Computed values

Crystal & Symmetry & System & Functional & Remark & Mean atomic volume [Å³ per atom] & measured \\
\hline
NiAs-type barium oxide & P6$_{3}$/mmc, hexagonal & - & MS0 & - & 20 & - \\
rubidium sodium zinc telluride (RbNaZnTe$_{2}$) & C2/c, monoclinic & - & MACE-MPA-0 (machine-learned potential) & - & 36 & - \\
lithium cadmium nitride (Li$_{4}$CdN$_{2}$) & C2/m, monoclinic & - & DFT-PBEsol & doubtful: it relaxed to a cell whose proportions differ from the given one's by over 8% & 11 & - \\
Mg$_{2}$Y$_{3}$Al intermetallic & P$\bar{3}$m1, trigonal & - & WC & - & 25 & - \\
Pt5Zn3 & Cmmm & +2% uniaxial strain along [001] & DFT-r2SCAN & - & 15 & - \\
zirconium vanadium selenide (ZrV$_{2}$Se$_{4}$) & Cm, monoclinic & - & DFT-PBEsol & - & 19 & - \\
cadmium lead telluride (Cd$_{4}$PbTe$_{5}$) & R$\bar{3}$m, rhombohedral & - & DFT-r2SCAN & - & 29 & - \\
Cu2ZnGeTe4 & Aem2 & - & DFT-PBEsol & - & 27 & - \\
cesium titanium tungsten nitride (Cs$_{2}$TiWN$_{4}$) & I$\bar{4}$, tetragonal & - & WC & - & 20 & - \\
strontium nickel copper phosphide (Sr$_{2}$NiCuP$_{2}$) & P$\bar{6}$m2, hexagonal & - & DFT-HSE06 & - & 20 & - \\
Ba3SrTa4Ir4 & I4mm & - & SG4 & - & 26 & - \\
C$_{16}$H$_{22}$Br$_{6}$F$_{2}$As$_{2}$Sn & P$\bar{1}$, triclinic & - & DFT (LDA) & - & 12 & - \\
carbon dioxide & P4$_{2}$/mnm, tetragonal & at 0.5 GPa & DFT (LDA) & - & 12 & CO2 (Pa-3) at ambient pressure: volume = 14.82 Å³/atom (150 K, diffraction) \\
lithium manganese zirconium sulfide (LiMnZrS$_{4}$) & Imma, orthorhombic & - & DFT-PBEsol & - & 19 & - \\
barium aluminum tin oxide (BaAl$_{2}$SnO$_{6}$) & P4/mmm, tetragonal & - & DFT-PBEsol & - & 11 & - \\
Sc2Ge2Te7 & C2/m & - & DFT-r2SCAN & - & 35 & - \\
ordered Li$_{0.5}$Na$_{0.5}$AlSe$_{2}$ & Pmm2, orthorhombic & - & DFT-HSE06 & - & 25 & - \\
MgCd3STe3 & P3m1 & - & DFT-r2SCAN & - & 32 & - \\
Ti3Mo5 & P4/mmm & +1.2% biaxial strain in the (110) plane & DFT-r2SCAN & - & 16 & - \\
YSc$_{2}$Au$_{3}$ intermetallic & P4/mmm, tetragonal & - & rev-vdW-DF2 & - & 20 & - \\
COSe & R3m, rhombohedral & - & HSE06+D3 & - & 26 & - \\
tetragonal silver indium sulfide & - & [110] axis strained uniaxially by -0.5% & CHGNet 0.3.0 (machine-learned potential) & - & 25 & unstrained AgInS2 (I-42d): volume = 24.16 Å³/atom (diffraction) \\
titanium tungsten oxide (TiWO$_{5}$) & Amm2, orthorhombic & -2% biaxial strain parallel to (010) & DFT-r2SCAN & - & 13 & - \\
barium magnesium nickel phosphide (BaMgNi$_{5}$P$_{2}$) & P4/mmm, tetragonal & [110] axis strained uniaxially by +1% & PET-MAD-S 1.6 (machine-learned potential) & - & 16 & - \\
zinc chloride & Pnnm, orthorhombic & - & DFT-PBEsol & - & 20 & ZnCl2 (P21/c): volume = 25.33 Å³/atom (diffraction) \\
V5CrRu4 & P4/mmm & - & DFT-PBEsol & - & 13 & - \\
ordered Sn$_{0.875}$Si$_{0.125}$ & P$\bar{4}$m2, tetragonal & - & TM & - & 32 & - \\
V2W5 & C2/m & - & DFT-PBEsol & - & 15 & - \\
SnPt$_{2}$STe$_{4}$Se & Cm, monoclinic & - & rVV10 & - & 27 & - \\
V$_{6}$MnCo intermetallic & Pm$\bar{3}$, cubic & - & DFT-PBEsol & - & 12 & - \\
iron rhodium sulfide (FeRh$_{2}$S$_{4}$) & P$\bar{1}$, triclinic & [001] axis strained uniaxially by +2% & PET-OMat-S (machine-learned potential) & - & 16 & - \\
C18H8N4O2 & P21/c & at 4 GPa & MACE-MPA-0+D3(BJ) (machine-learned potential) & - & 9 & C18H8N4O2 (P21/c) at ambient pressure: volume = 10.16 Å³/atom (296 K, diffraction) \\